Q: What does r2SCAN+rVV10 give for Ag2MgBr4 (Fd-3m)?
A: The calculated electronic band gap is 2.48 eV.

Q: What does HSE06 give for NaLiCO3 (C2/m)?
A: The calculated electronic band gap is 6.83 eV.

Task: estimate the DD-r2SCANH result for silicon pyrophosphate (P6₃/m, no. 176).
Answer: calculated electronic band gap 10.87 eV

Task: estimate the r2SCAN result for Li₃CaMnN₃ (lithium calcium manganese nitride) (R3̄, no. 148).
Answer: calculated electronic band gap 1.47 eV
Measurements on it find a band gap of 1.19 eV (powder, diffuse reflectance).

Task: estimate the r2SCAN result for TiNb4Si3 (I4/mcm).
Answer: calculated electronic band gap 0.00 eV

Q: What does HSE06 give for CuAlTe2 (Cmmm)?
A: The calculated electronic band gap is 1.64 eV.
In the lab, CuAlTe2 (I-42d) shows a band gap of 2.06 eV (approximate).

Task: estimate the HSE06 result for NaCl-type sodium hydride.
Answer: calculated electronic band gap 4.85 eV

Task: estimate the HSE06 result for InTiSBr5 (Pc).
Answer: calculated electronic band gap 2.58 eV

Task: estimate the PBE result for the Ce-Hf-Re compound CeHfRe₄ (P3̄m1, no. 164).
Answer: calculated electronic band gap 0.00 eV

Q: What does r2SCAN+rVV10 give for HgI₃Cl (P1, no. 1)?
A: The calculated electronic band gap is 1.61 eV.

Q: What does r2SCAN give for Cu₅Ga₃S₇ (copper gallium sulfide) (Cm, no. 8)?
A: The calculated electronic band gap is 0.30 eV.

Task: estimate the HSE06 result for TlScO₂ (thallium scandium oxide) (R3̄m, no. 166).
Answer: calculated electronic band gap 1.45 eV

Task: estimate the DD-r2SCANH with spin-orbit coupling result for Li₄MoO₅ (lithium molybdenum oxide) (P1̄, no. 2).
Answer: calculated electronic band gap 5.21 eV

Task: estimate the HSE06+D3 result for GeIBr (R-3m).
Answer: calculated electronic band gap 2.79 eV

Q: What does G0W0 with spin-orbit coupling give for Li11Ta3O12F2 (C2/m)?
A: The calculated electronic band gap is 5.24 eV.

Task: estimate the HSE06 result for SnO₅S (C2/c, no. 15).
Answer: calculated electronic band gap 4.94 eV